DFT results

| Compound | Symmetry | Case | Functional | Result | expt. |
|---|---|---|---|---|---|
| WSTe | P3̄m1 | sheet, 3 layers thick | rev-vdW-DF2 | cleaving energy 0.39 J/m² | - |
| monoclinic hafnium oxide | P2₁/c | - | hybrid DFT (HSE06) | computed band-gap energy 5.58 eV | band gap 5.9 eV |